DFT results

| Crystal | Symmetry | expt. | Functional | Remark | Volume [Å³/atom] |
|---|---|---|---|---|---|
| Hf-Nb-Al compound Hf<sub>2</sub>NbAl | No. 63 | - | PET-OMAD-S (machine-learned potential) | - | 18.9 |
| ordered Mg<sub>0.5</sub>Cd<sub>0.5</sub>Se<sub>0.25</sub>Te<sub>0.75</sub> | No. 38 | - | DFT (LDA) | - | 30.8 |
| Ca-Mg-Y compound Ca<sub>2</sub>Mg<sub>3</sub>Y | No. 123 | - | PET-OMat-S (machine-learned potential) | - | 29.8 |
| AgCuAu2Sn2 | Immm | - | DFT (r2SCAN) | - | 19.2 |
| niobium vanadium molybdenum silicide (Nb<sub>3</sub>V<sub>3</sub>Mo<sub>6</sub>Si<sub>4</sub>) | No. 1 | - | r2SCAN+D3(BJ) | - | 14.4 |
| lithium iron aluminum oxide (LiFeAl<sub>2</sub>O<sub>6</sub>) | No. 12 | - | PET-OMat-S+D3(BJ) (machine-learned potential) | not the ground state | 10.0 |
| strontium magnesium germanide (SrMgGe<sub>3</sub>) | No. 63 | - | PET-MAD-S 1.6 (machine-learned potential) | - | 23.3 |
| NpOI | No. 129 | volume 25.14 Å³/atom (diffraction) | rVV10 | - | 25.0 |
| Co-Cu-Ag-Al compound Co<sub>2</sub>CuAg<sub>3</sub>Al<sub>4</sub> | No. 38 | - | SevenNet-0 (machine-learned potential) | - | 15.0 |
| AgZnGa | P3m1 | - | r2SCAN+D3(BJ)-ATM | - | 16.0 |
| BaSiO<sub>3</sub> | No. 166 | - | rigid-ion Morse (force field) | - | 12.3 |
| Nb8Sn | I4/mmm | - | DFT-PBEsol | - | 17.9 |